Simulation summary

compound	symmetry	system	expt.	method	remark	result
Hf3GaC2	P63/mmc	-	-	DFT (r2SCAN)	-	density of states within about 0.4 eV of the Fermi level 0.218 states/eV per atom
FePd$_{4}$Ni$_{4}$	I4/mmm	-	-	PET-OMat-S (machine-learned potential)	-	formation energy 0.0 eV per atom
stannite-type Cu$_{2}$CdGeTe$_{4}$	-	-1% [001] uniaxial strain	-	hybrid DFT (HSE06)	-	computed band gap 0.7 eV
Mn2ZnGa	I4/mmm	-	-	DFT (PBEsol)	-	density 8.120 g/cm³; mean distance to the nearest neighbour 2.514 Å; lattice constant a 3.555 Å; lattice constant c 15.85 Å; mean distance from the Mn site to its 12 nearest neighbours 2.582 Å
LiZn$_{2}$GaS$_{4}$	I-42m	-	-	DFT (PBEsol)	-	volume 19 Å³ per atom
ordered GaP$_{0.25}$As$_{0.75}$	Amm2	-	-	DFT (PBEsol)	-	hole mass (harmonic mean over directions) 0.105 m_e
Cd2GeSe4	I-42m	-	-	DFT (r2SCAN)	-	formation energy -0.6 eV per atom
RbKMg$_{2}$BiSb	Amm2	-	-	rMS-RPBEl	-	computed band gap 1.2 eV
SmFe2C2	I4/mmm	-	-	PET-OMat-S (machine-learned potential)	-	formation energy -0.3 eV per atom
ZrV$_{2}$	P6/mmm	-	-	DFT (LDA)	doubtful	mean Fermi velocity 2.618 10⁵ m/s
ZnHfO$_{3}$	R-3c	-	-	TASK	-	hole mass (harmonic mean over directions) 1.383 m_e
Re5Ga	Cmmm	-	-	DFT (r2SCAN)	-	volume 15 Å³ per atom
Mn5Co	Cmmm	-	-	DFT (PBEsol)	-	lattice constant c 3.439 Å
NaCdInCl$_{6}$	P312	-	-	DFT (PBEsol)	without LO-TO splitting	highest zone-center phonon frequency 262 cm⁻¹
GaAl$_{4}$N$_{2}$P$_{3}$	R3m	(10-10) plane strained biaxially by -1.6%	-	DFT (r2SCAN)	-	energy relative to the unstrained cell 6.201 meV/atom; mean in-plane stress, positive in tension -3.785 GPa
SrPtGa$_{2}$Si	I4mm	at 10 GPa	-	MS2	-	density of states within about 0.2 eV of the Fermi level 0.361 states/eV per atom
LaMnSb$_{2}$	P4/nmm	-	-	DFT (LDA)	-	net magnetic moment 0.0 μB per atom
Ni$_{2}$GeSe$_{4}$	Fd-3m	-	-	TASK	-	density of states within about 0.4 eV of the Fermi level 0.663 states/eV per atom
Cu$_{2}$HgGeSe$_{3}$Te	Cm	uniaxial [010] strain of +3.6%, laterally clamped	-	vdW-DF-cx	-	computed band gap 0.0 eV
Fe$_{2}$CoNi$_{3}$	P2/m	-	-	PET-OMat-S (machine-learned potential)	-	bulk modulus 178 GPa
WRu$_{4}$NiAl$_{2}$	R-3m	-	-	OFR2	-	density of states within about 0.2 eV of the Fermi level 0.694 states/eV per atom
NbRh$_{8}$	I4/mmm	-	-	PET-OMat-S (machine-learned potential)	-	volume 14 Å³ per atom
epsilon-molybdic anhydride	-	+3% [100] uniaxial strain	unstrained MoO3 (orthorhombic alpha-MoO3, Pnma): band gap = 3.2 eV	M08-SO	-	computed band gap 7.0 eV
Cu2MoO4	Fd-3m	-	-	SevenNet-l3i5 (machine-learned potential)	-	volume 12 Å³ per atom
CrPt$_{4}$AuP	P4/mmm	-	-	DFT (r2SCAN)	-	elastic constant C13 156.9 GPa; elastic constant C33 293.9 GPa; elastic constant C44 42.03 GPa; largest spin moment on one atom 3.686 μB; Poisson's ratio (Hill average) 0.385; longitudinal speed of sound in a polycrystal 4.137 km/s
post-perovskite magnesium metagermanate	Cmcm	(001) plane strained biaxially by +1%	unstrained MgGeO3 (Pbca): optical gap = 5.68 eV (polycrystal, 295 K, diffuse reflectance)	TASK	-	computed smallest direct gap 4.521 eV
FeCo2Pt4Ni	P2/m	+1% biaxial strain in the (100) plane	-	DFT (PBEsol)	-	net magnetic moment 1.1 μB per atom
PdCo$_{3}$SiGe$_{3}$	Cm	(100) plane strained biaxially by -1.6%	-	DFT (r2SCAN)	-	volume 13 Å³ per atom
Ba$_{2}$CdF$_{6}$	I4/mmm	-	-	DFT (PBEsol)	doubtful	hole mass (harmonic mean over directions) 4.298 m_e
Cr4MgGa	P4/nmm	-	-	PET-OMat-S (machine-learned potential)	not the ground state; without LO-TO splitting	highest zone-center phonon frequency 321 cm⁻¹
C$_{14}$H$_{14}$N$_{4}$O$_{4}$	P-1	-	volume = 9.93 Å³/atom (298 K, diffraction)	vdW-DF3-opt2	-	volume 9 Å³ per atom
Mg2LuSbO6	C2/m	-	-	PBE0	-	computed band gap 5.0 eV